We ran HSE06 on ZrV2O7 (space group Pa-3) and found that its volume is 17.6 Å³/atom.
When TeZr5 (space group C2/m) is calculated with r2SCAN, the volume is 22.9 Å³/atom.
When AgCu2SbSe4 (space group I-4) is calculated with r²SCAN+rVV10, the volume is 23.8 Å³/atom.
We ran r²SCAN+rVV10 on BaMg2S3 (space group Immm) and found that its volume is 22.9 Å³/atom.
When B2LuOs3 (space group P6/mmm) is calculated with PBEsol, the volume is 12.9 Å³/atom. Measurements on B2LuOs3 (P6/mmm) find a volume of 13.16 Å³/atom (diffraction).
We ran r2SCAN on O12Re2Y5 (space group C2/m) and found that its volume is 13.1 Å³/atom.
When NaTi2SbO6 (space group P4mm) is calculated with r2SCAN, the volume is 12.8 Å³/atom.
When Zr2TcRh (space group Fm-3m) is calculated with r2SCAN, the volume is 17.6 Å³/atom.
When ordered Mg0.75Zn0.25Te (space group P-4m2) is calculated with r²SCAN+rVV10, the volume is 32.0 Å³/atom.
When BInNb2 (space group P6_3/mmc) is calculated with r2SCAN, the volume is 16.5 Å³/atom.
When Ag4RbSb2 (space group R-3m) (spin-unpolarized) is calculated with r2SCAN, the volume is 26.3 Å³/atom.
We ran r2SCAN on CrGe24Pt11 (space group P2/m) and found that its volume is 17.6 Å³/atom.
When AgPSr (space group P6_3/mmc) is calculated with r2SCAN, the volume is 23.3 Å³/atom. Experimentally, AgPSr (P63/mmc) has a volume of 23.09 Å³/atom (diffraction).
When Li2C2O4 (space group P21/c) is calculated with r²SCAN+rVV10, the volume is 9.3 Å³/atom.
We ran r²SCAN+rVV10 on Li2N2Sn (space group P-3m1) and found that its volume is 9.9 Å³/atom.
We ran r2SCAN on OsTi3Zr2 (space group R-3m) and found that its volume is 18.3 Å³/atom.
We ran r2SCAN on BiPt3SbSe2 (space group C2/m) and found that its volume is 22.1 Å³/atom.
We ran r²SCAN+D4 on YTe3 (space group Cmcm) and found that its volume is 30.2 Å³/atom.
When NaLuTe2 (space group R-3m) is calculated with HSE06, the volume is 30.8 Å³/atom.
When Ni3Ga (space group Pm-3m) is calculated with r2SCAN, the volume is 11.1 Å³/atom.
When C30FNb6Zr30 (space group Cm) (spin-unpolarized) is calculated with r2SCAN, the volume is 13.7 Å³/atom.
When filled skutterudite BaOs4Sb12 is calculated with r2SCAN, the volume is 24.4 Å³/atom.
When GaO4V2 (space group I4_1/amd) is calculated with r2SCAN, the volume is 10.4 Å³/atom.
We ran r2SCAN on ZrSn2 (space group Fddd) and found that its volume is 22.8 Å³/atom.